Q: What does HSE06 hybrid DFT give for RbMgAlF<sub>6</sub> (Imma)?
A: The calculated band gap is 8.91 eV.

Q: What does r2SCAN meta-GGA give for Th<sub>2</sub>Co<sub>9</sub>Ni<sub>8</sub> (C2/m)?
A: The density is 10.02 g/cm³, the energy above competing phases is 41 meV/atom, the cohesive energy is 4.98 eV/atom and the states at Fermi level is 0.81 per eV per atom.

Q: What does r2SCAN meta-GGA give for VBO<sub>4</sub> (I4<sub>1</sub>/amd)?
A: The density is 4.39 g/cm³, the energy above competing phases is 163 meV/atom and the cohesive energy is 6.01 eV/atom.

Q: What does DD-r2SCANH give for dilithium tetrafluoroberyllate (Pmn2<sub>1</sub>)?
A: The calculated band gap is 14.38 eV.

Q: What does r2SCAN meta-GGA give for the (101) surface of CoPdP (P4/nmm) (no spin)?
A: The surface energy is 1.51 J/m².

Q: What does HSE06 hybrid DFT give for Ni<sub>3</sub>Cm<sub>4</sub>O<sub>9</sub> (C2/m)?
A: The calculated band gap is 2.99 eV.

Q: What does DD-r2SCANH with spin-orbit coupling give for MgCd<sub>2</sub>WO<sub>6</sub> (R3)?
A: The excess of the least direct gap over the band gap by DD-r2SCANH is 0.16 eV.

Q: What does r2SCAN meta-GGA give for α-bismuth sesquioxide (P2<sub>1</sub>/c) (without spin polarization)?
A: The calculated band gap is 2.80 eV.
When Bi2O3 (α, monoclinic, P21/c) is measured, the band gap is 2.8 eV.

Task: estimate the r2SCAN meta-GGA result for Mn<sub>5</sub>As<sub>4</sub> (P6<sub>3</sub>/mcm).
Answer: formation energy -0.22 eV per atom

Task: estimate the r2SCAN+U result for CrAs<sub>2</sub>O<sub>7</sub> (P2<sub>1</sub>) (element: Li).
Answer: mean binding energy of Li in the voids 4.79 eV per atom, mean voltage on filling with Li 4.79 V, swelling on filling with Li 2.3 %, energy above rivals once filled with Li 9 meV per atom and mean voltage of filling it with Li 4.79 V

Q: What does r2SCAN+rVV10 give for K4BeP2 (I4/mmm)?
A: The volume is 36.2 Å³ per atom.
Experimentally, K4BeP2 (R-3m) has a volume of 32.36 Å³/atom (diffraction).

Q: What does r2SCAN meta-GGA give for La<sub>2</sub>CoCu<sub>3</sub>Si<sub>4</sub> (P4<sub>2</sub>/nnm)?
A: The formation energy is -0.61 eV per atom.